Computed values

1. NbMgC₂ in P4/mmm: GGA-PBEsol frequency of the lowest Γ-point optical mode (negative values denote imaginary frequencies) 82.01 cm^-1
2. SnTiPb₂O₆ in Fm3̄m, uniaxially strained by -1% along [110]: PET-MAD-S 1.6 (machine-learned potential) elastic strain energy 0.571 meV/atom, σ_uniaxial (tensile > 0) -1.719 GPa
3. SnS₂ (tin disulfide), 2D sheet: DFT-LDA EA 5.42 eV
4. WNbO₄ in I4̄m2: SCAN density of states within about 0.2 eV of the Fermi energy 0.219 states/eV per atom
5. MoSSe in P3̄m1, uniaxially strained by +4.5% along [0001]: PBE+D3(BJ) average volume per atom 19.3 A^3/atom
6. PdCr₄C₂P in I4/mcm: GGA-PBE maximum site-projected spin moment 1.010 Bohr magnetons
7. Mg₂Li in P6₃/mmc, uniaxially strained by +1% along [0001]: MEAM (force field) elastic strain energy 0.250 meV/atom, σ_uniaxial (tensile > 0) 0.347 GPa
8. GeSe (germanium selenide), 2D sheet, ε_biax = +3% in plane: PET-OMAD-S (machine-learned potential) frequency of the lowest Γ-point optical mode (negative values denote imaginary frequencies) 74.19 cm^-1
9. InAg in P4/mmm, biaxially strained by +1% in the (100) plane, cell otherwise fixed: PET-OMat-S (machine-learned potential) (remark: without LO-TO splitting) top zone-centre optical mode 112 cm^-1
10. normal spinel magnesium gallate, biaxially strained by -3% in the (001) plane, cell otherwise fixed: SevenNet-0 (machine-learned potential) elastic strain energy 22.55 meV/atom, mean in-plane normal stress in the tension-positive convention -12.02 GPa
11. InAs (indium arsenide) in P4/mmm: PBEsol+D3(BJ) average volume per atom 22.0 A^3/atom [lab value: InAs (F-43m): volume 27.79 Å³/atom (diffraction)]
12. Ti₃HfSi₈ in Amm2, strained +2.25% in shear between [100] and [010]: r2SCAN+rVV10 theoretical Eg 0.00 eV